DFT results

* scandium niobium sulfide ScNbS$_{3}$ (space group #148): SCAN (remark: doubtful: it includes the strain energy of another functional's geometry) ΔE$_{f}$ -1.6 eV/atom
* GeS$_{3}$Sn$_{2}$ (space group #164): DFT (LDA) average volume per atom 21 Å^3/atom
* titanium orthosilicate (space group #216): SevenNet-0+D3(BJ) (machine-learned potential) aggregate compressional wave velocity V$_{P}$ 8.980 km/s, polycrystalline shear wave velocity 3.573 km/s, θ$_{D}$ from elastic constants 438.6 K
* gallium oxide Ga$_{6}$O (space group #166): MACE-MPA-0 (machine-learned potential) (remark: without LO-TO splitting) maximum zone-center phonon frequency (no LO-TO splitting) 506 cm⁻¹
* O3Br, sheet: DFT-PBE (remark: doubtful) avg. NN distance r$_{NN}$ 1.708 Å
* YInGa2N4 (space group Pmmm): PET-MAD-S 1.6 (machine-learned potential) (remark: without LO-TO splitting) maximum zone-center phonon frequency (no LO-TO splitting) 684 cm⁻¹
* PtPdNi2Si4 (space group Pm), +0.75% uniaxial strain along [010]: DFT-r2SCAN density of states within about 0.2 eV of the Fermi energy 0.221 states/eV per atom
* ordered Mg$_{0.5}$Zn$_{0.5}$O (space group #8): PBE+D3(BJ) calculated direct gap E$_{g}$,dir 1.882 eV [experiment: Mg0.5Zn0.5O (alloy, P63mc): band gap = 4.5 eV (film)]
* Al$_{3}$Ga$_{3}$N$_{4}$P$_{2}$ (space group #38): PBE+D3(BJ) a-axis length 4.210 Å, b 3.427 Å, unit-cell parameter c 23.25 Å, crystal density 4.039 g cm⁻³, avg. NN distance r$_{NN}$ 2.011 Å
* Na2Ti2Sb2O (space group I4/mmm), -1.2% biaxial strain in the (001) plane: DFT-PBE a-axis length 4.098 Å, unit-cell parameter c 17.09 Å, crystal density 4.643 g cm⁻³, avg. NN distance r$_{NN}$ 2.594 Å, minimum first-shell distance around Sb 2.899 Å, longest Sb bond length in the first coordination shell 3.550 Å [experiment: unstrained Na2Ti2Sb2O (anti-K2NiF4 type, I4/mmm): a = 4.144, c = 16.561 Å]
* anatase titanium dioxide, C2/c before relaxation: DFT-PBEsol (remark: without LO-TO splitting) maximum zone-center phonon frequency (no LO-TO splitting) 621 cm⁻¹ [experiment: highest zone-centre phonon = 639 cm⁻¹ (anatase, powder, Raman)]
* Nb6AlSb (space group Pm-3): LAK ΔE$_{f}$ -0.3 eV/atom
* Ti$_{2}$Cd intermetallic (space group #139), under 1.5 GPa: SevenNet-l3i5 (machine-learned potential) average volume per atom 18 Å^3/atom [experiment: Ti2Cd (I4/mmm) at ambient pressure: volume = 18.36 Å³/atom (diffraction)]
* zinc-blende FeN (space group F-43m), at 12 GPa: DFT (LDA) (remark: doubtful) average volume per atom 9 Å^3/atom [experiment: FeN (F-43m) at ambient pressure: volume = 9.99 Å³/atom (diffraction)]
* lead aluminum niobium oxide Pb$_{2}$AlNbO$_{6}$ (space group #123): DFT (LDA) (remark: doubtful) mean electronic dielectric constant ε$_{∞}$ 7.148, polarization-averaged long-wavelength refractive index 2.674
* ordered Hf$_{0.5}$Ti$_{0.5}$Si (space group #65): DFT-PBEsol (remark: doubtful) average band velocity magnitude at E$_{F}$ 4.043 10⁵ m/s
* RuNiAg$_{2}$ intermetallic (space group #123): RPBE calculated band-gap energy 0.0 eV
* In₄Te₂SeS, sheet, uniaxial strain of +1.5% parallel to the shortest primitive vector, no Poisson relaxation: HSE06@PBE calculated band-gap energy 1.6 eV
* Ga2AlBP4 (space group P3m1): DFT-PBEsol directionally averaged hole effective mass (harmonic mean) 0.309 mₑ
* strontium hafnium tin oxide Sr$_{2}$HfSnO$_{6}$ (space group #225), constrained to the Sr$_{2}$HfGeO$_{6}$ lattice: DFT-PBEsol electron effective mass m* 0.36 mₑ
* PbTiO3 (space group Amm2), +1% biaxial strain in the (001) plane: PBE0 calculated direct gap E$_{g}$,dir 4.389 eV
* Mo$_{2}$S$_{7}$SeW$_{2}$ (space group #8), ε$_{biax}$ = +2.4% in the (100) plane: PBE+D3(BJ) directionally averaged hole effective mass (harmonic mean) 0.614 mₑ, strain energy 17.12 meV atom⁻¹, half-trace of the in-plane stress tensor (compression negative) 6.221 GPa
* Ba3HfO5 (space group I4/mcm): SevenNet-l3i5 (machine-learned potential) average volume per atom 19 Å^3/atom
* lanthanum lutetium aluminum oxide LaLuAl$_{2}$O$_{6}$ (space group #121), ε$_{biax}$ = -2% in the (001) plane: DFT-PBEsol average volume per atom 10 Å^3/atom
* ZrSnSe4 (space group Imma), -1% biaxial strain in the (100) plane: DFT-PBE calculated band-gap energy 0.0 eV
* AlB2-type titanium diboride: DFT-PBEsol single-crystal elastic constant C33 480.4 GPa, single-crystal elastic constant C44 273.4 GPa, ν$_{VRH}$ 0.119, aggregate compressional wave velocity V$_{P}$ 11.69 km/s, polycrystalline shear wave velocity 7.689 km/s, θ$_{D}$ from elastic constants 1233 K [experiment: C33 = 440 GPa (hexagonal, single crystal, 298 K), C44 = 250 GPa (hexagonal, single crystal, 298 K), Poisson's ratio = 0.11 (298 K), longitudinal speed of sound = 10850 m/s (ceramic, ultrasonic), transverse speed of sound = 7.53 km/s (polycrystal, 293 K, evaluation of measured elastic moduli), Debye temperature = 842 K]
* ReS₂Te₂W (space group P6̄m2, no. 187): PBE+D3(BJ) average volume per atom 20 Å^3/atom
* In3Ga2P4As (space group R3m), +1.5% uniaxial strain along [0001]: rev-vdW-DF2 (remark: doubtful: the gap is so narrow that the bands may be crossed or inverted) calculated direct gap E$_{g}$,dir 0.072 eV
* ordered NiSi$_{0.25}$Ge$_{0.75}$ (space group #6), -2.4% (100) biaxial strain, out-of-plane dimension fixed: DFT (LDA) density of states within about 0.2 eV of the Fermi energy 0.255 states/eV per atom, strain energy 18.05 meV atom⁻¹, half-trace of the in-plane stress tensor (compression negative) -10.23 GPa
* Mg$_{2}$N$_{2}$O$_{7}$ (space group #12): DFT-PBEsol ΔE$_{f}$ -1.0 eV/atom
* KGeI3 (space group R3m): DFT-r2SCAN electron effective mass m* 0.35 mₑ
* indium monoselenide (space group #58): WC average volume per atom 26 Å^3/atom